{"formula": "Fe2AlB2", "sg": "Cmmm", "xc": "DFT (PBE)", "net magnetization [μ_B/atom]": 0.54, "experiment": "net moment = 0.48 μB/atom (at 2 K, by magnetometry, on a single crystal)"}
{"formula": "ordered Ge0.5Si0.5O2", "sg": "Cmmm, #65", "case": "(001) plane strained biaxially by +1.5%", "xc": "WC", "E(ε) − E(0) [meV per atom]": 4.945, "mean in-plane stress σ_∥ (positive = tensile) [GPa]": 6.187}
{"formula": "CsRbSnF6", "sg": "P3m1", "xc": "DFT (PBE)", "formation energy [eV/atom]": -2.75}
{"formula": "In3Al2N4Sb", "sg": "Cm", "xc": "DFT (PBEsol)", "mean N-site bond distance (CN = 4) [Å]": 2.111}
{"formula": "ZnPtF6", "sg": "R-3, #148", "case": "+0.5% [11-20] uniaxial strain", "xc": "DFT (PBEsol)", "mean atomic volume [A^3/atom]": 12.4, "experiment": "unstrained ZnPtF6 (R-3): volume = 12.37 Å³/atom (diffraction)"}
{"formula": "BiSbS3", "case": "freestanding sheet", "xc": "DFT (PBE)", "VBM depth below vacuum [eV]": 5.89}
{"formula": "In3PSb2", "sg": "Imm2, #44", "case": "-0.75% [100] uniaxial strain", "xc": "DFT (PBEsol)", "longest Sb–neighbour distance in the first coordination sphere [Å]": 2.823, "⟨ε_⊥⟩ [%]": 0.209}
{"formula": "B1 ScN", "case": "(001) plane strained biaxially by +3%", "xc": "DFT-LDA", "mean atomic volume [A^3/atom]": 11.4, "experiment": "unstrained ScN (Fm-3m): volume = 10.94 Å³/atom (diffraction)"}
{"formula": "MnBi2Te4", "case": "freestanding sheet", "xc": "PBE+U", "calculated bandgap energy [eV]": 0.95}
{"formula": "Heusler ZnCo2Ge", "xc": "SevenNet-l3i5 (machine-learned potential)", "mean atomic volume [A^3/atom]": 11.8}
{"formula": "Al4P2AsSb", "sg": "Pmm2, #25", "case": "(010) plane strained biaxially by -1%", "xc": "GFN1-xTB (tight binding)", "mean atomic volume [A^3/atom]": 21.9}
{"formula": "LiMgPdSn", "sg": "F-43m", "xc": "DFT (PBEsol)", "DOS within ~0.2 eV of E_F [states/eV per atom]": 0.266, "⟨v_F⟩ [10⁵ m/s]": 9.763, "arithmetic mean of the Voigt and Reuss shear moduli [GPa]": 41.63, "E_VRH [GPa]": 107.1, "elastic constant C11 [GPa]": 108.8, "elastic constant C12 [GPa]": 70.73}
{"formula": "Pb2BiNbO6", "sg": "P4/mmm", "xc": "PBEsol+U", "Fermi-level density of states [states/eV per atom]": 0.210}
{"formula": "InP", "case": "-1% [111] uniaxial strain", "xc": "DFT (PBEsol)", "hole effective mass m_h* harmonically averaged over directions [m_e]": 0.117, "E(ε) − E(0) [meV per atom]": 0.865, "uniaxial tensile stress (negative in compression) [GPa]": -1.070, "experiment": "unstrained InP (zincblende, F-43m): hole mass = 0.6 m_e"}
{"formula": "Nb3CrCN2", "sg": "I4mm, #107", "case": "at a pressure of 6 GPa", "xc": "DFT (PBE)", "mean atomic volume [A^3/atom]": 11.5}
{"formula": "ordered WGe0.2Si1.8", "sg": "Imm2, #44", "xc": "PET-OMAD-S (machine-learned potential)", "lowest optical-branch frequency at the BZ center (negative for an imaginary mode) [1/cm]": 122.2}
{"formula": "AgCu2Ge", "sg": "Pm", "case": "-4.5% uniaxial strain along [010], other dimensions held", "xc": "DFT (PBE)", "calculated bandgap energy [eV]": 0.00}
{"formula": "PbGaSnH", "sg": "P3m1, #156", "xc": "DFT (PBE)", "formation energy [eV/atom]": 0.18}
{"formula": "LaCuOSe", "sg": "P4/nmm, #129", "xc": "BLYP", "mean atomic volume [A^3/atom]": 19.6, "experiment": "volume = 18.19 Å³/atom (diffraction)"}
{"formula": "wurtzite ZnO", "sg": "P63mc", "xc": "PET-MAD-S 1.6 (machine-learned potential)", "mean atomic volume [A^3/atom]": 11.8, "experiment": "volume = 11.90 Å³/atom (293 K, diffraction)"}
{"formula": "TaCo7", "sg": "P4/mmm, #123", "xc": "DFT-LDA", "net magnetization [μ_B/atom]": 1.09}
{"formula": "TaTe2", "sg": "Cmce, #64", "case": "at the lattice parameters of ReTe2", "xc": "r2SCAN meta-GGA", "DOS within ~0.4 eV of E_F [states/eV per atom]": 0.545}
{"formula": "AlB2N3", "sg": "Cmcm, #63", "case": "at a pressure of 2 GPa", "xc": "rVV10", "calculated bandgap energy [eV]": 2.72}
{"formula": "GaB4N3As2", "sg": "Cm, #8", "xc": "r²SCAN+D3(BJ)", "calculated E_g^dir [eV]": 1.772}
{"formula": "ordered In0.5Ga0.5Sb", "sg": "P3m1, #156", "case": "-2.4% [11-20] uniaxial strain", "xc": "MACE-MPA-0 (machine-learned potential)", "mean atomic volume [A^3/atom]": 32.6}
{"formula": "YZr3", "sg": "Pm-3m", "xc": "MACE-MPA-0 (machine-learned potential)", "longitudinal acoustic velocity (polycrystalline average) [km s⁻¹]": 4.412, "aggregate shear-wave velocity V_S [km s⁻¹]": 2.314, "θ_D from elastic constants [K]": 263.3}
{"formula": "ordered In0.75Ga0.25Bi", "sg": "P-43m, #215", "xc": "DFT (PBE)", "DOS within ~0.2 eV of E_F [states/eV per atom]": 0.120, "arithmetic mean of the Voigt and Reuss shear moduli [GPa]": 14.35, "E_VRH [GPa]": 37.40, "elastic constant C11 [GPa]": 44.24, "elastic constant C12 [GPa]": 25.31, "elastic constant C44 [GPa]": 18.98}
{"formula": "C15 ZrFe2", "sg": "Fd-3m", "xc": "DFT (PBE)", "DOS within ~0.2 eV of E_F [states/eV per atom]": 0.840, "spin polarization ratio near the Fermi energy [%]": -15.63, "maximum site-projected spin moment [μ_B]": 1.762, "experiment": "ordered moment = 1.56 μB (MgCu2 type, for Fe)"}
{"formula": "KGdF4", "sg": "Pnma", "xc": "PBE+U", "net magnetization [μ_B/atom]": 1.17}
{"formula": "CdSnO3", "sg": "C2/m, #12", "case": "ε_biax = +2% in the (010) plane, all other strains zero", "xc": "DFT (PBEsol)", "remark": "doubtful: the gap is so narrow that the bands may be inverted", "conduction-band effective mass [m_e]": 0.10}
{"formula": "Li2VSiO5", "sg": "P4/nmm, #129", "xc": "PBE+U", "net magnetization [μ_B/atom]": 0.11}
{"formula": "Na2Ni2CS", "sg": "P4mm, #99", "case": "(001) plane strained biaxially by +2%", "xc": "PET-MAD-S 1.6 (machine-learned potential)", "remark": "doubtful: it relaxed to a cell whose proportions differ from the given one's by over 8%", "E(ε) − E(0) [meV per atom]": 5.656, "mean in-plane stress σ_∥ (positive = tensile) [GPa]": 2.364}